GdMn6Ge6 (P6/mmm): theory against experiment

Lattice constant c. Calculations give 8.19 Å with PBE+U. In the lab it is 8.184 Å.

Lattice constant a. Calculations give 5.188 Å with PBE+U. In the lab it is 5.242 Å.